formula & space group & system & functional & result & expt. \\
\hline
NaLiO & I4/mmm & - & MACE-MPA-0+D3(BJ) (machine-learned potential) & lowest optical phonon at the zone centre (negative if imaginary) -123.0 cm⁻¹ & - \\
ordered Cs$_{0.5}$Na$_{0.5}$F & R$\bar{3}$m & - & SevenNet-0+D3(BJ) (machine-learned potential) & lowest optical phonon at the zone centre (negative if imaginary) 78.60 cm⁻¹ & - \\
gallium(II) sulfide & R$\bar{3}$m & +2.4% biaxial strain in the (0001) plane, other dimensions held & DFT-LDA & lowest optical phonon at the zone centre (negative if imaginary) 72.42 cm⁻¹ & - \\
ordered Zr$_{0.5}$Ti$_{0.5}$O$_{2}$ & I$\bar{4}$m2 & +1% uniaxial strain along [110] & DFT (PBEsol) & lowest optical phonon at the zone centre (negative if imaginary) -147.7 cm⁻¹ & - \\
Na2O & Fm-3m & +2.4% uniaxial strain along [111], other dimensions held & DFT (PBE) & lowest optical phonon at the zone centre (negative if imaginary) 225.1 cm⁻¹; mean electronic relative permittivity 3.291; long-wavelength refractive index (mean over directions) 1.814 & - \\
HgSTe4 & Pmmn & - & MACE-MPA-0 (machine-learned potential) & lowest optical phonon at the zone centre (negative if imaginary) -31.22 cm⁻¹ & - \\
Zn$_{2}$Cd$_{2}$MgS$_{5}$ & R3m & at 4 GPa & DFT (PBE) & lowest optical phonon at the zone centre (negative if imaginary) 31.20 cm⁻¹; mean electronic relative permittivity 5.555; long-wavelength refractive index (mean over directions) 2.357 & - \\
Al$_{2}$CS & R3m & +2% uniaxial strain along [11-20], other dimensions held & DFT-LDA & lowest optical phonon at the zone centre (negative if imaginary) 144.6 cm⁻¹ & - \\
ordered AlSe$_{0.5}$S$_{0.5}$ & P$\bar{6}$m2 & at 2 GPa & PBE+D3(BJ) & lowest optical phonon at the zone centre (negative if imaginary) 35.18 cm⁻¹; mean electronic relative permittivity 6.904 & - \\
tetragonal germanium dioxide & - & -3.6% uniaxial strain along [001] & DFT (PBEsol) & lowest optical phonon at the zone centre (negative if imaginary) 138.6 cm⁻¹; mean electronic relative permittivity 4.246; long-wavelength refractive index (mean over directions) 2.061 & unstrained GeO2 (P42/mnm): electronic permittivity = 4.4 (along c); unstrained GeO2 (tetragonal, rutile, P42/mnm): refractive index = 2.05 \\
ordered In$_{0.5}$Ga$_{0.5}$Se & R3m & - & PBE+D3(BJ) & lowest optical phonon at the zone centre (negative if imaginary) 48.11 cm⁻¹ & - \\
CuAu-I-type GaSb$_{0.5}$As$_{0.5}$ & - & +1.6% biaxial strain in the (110) plane & AM05 & lowest optical phonon at the zone centre (negative if imaginary) 61.25 cm⁻¹ & - \\
In2GaAlN4 & Cm & - & PET-MAD-S 1.6 (machine-learned potential) & lowest optical phonon at the zone centre (negative if imaginary) 108.7 cm⁻¹ & - \\
Fe$_{2}$Pd & C2/c & - & EAM (force field) & lowest optical phonon at the zone centre (negative if imaginary) 85.30 cm⁻¹ & - \\
spinel zinc indate & Fd$\bar{3}$m & - & DFT (PBEsol) & lowest optical phonon at the zone centre (negative if imaginary) 75.97 cm⁻¹; birefringence (extraordinary less ordinary index) 0.000 & - \\
t-hafnium oxide & - & -1% uniaxial strain along [001] & PET-OMAD-S (machine-learned potential) & lowest optical phonon at the zone centre (negative if imaginary) 97.88 cm⁻¹ & - \\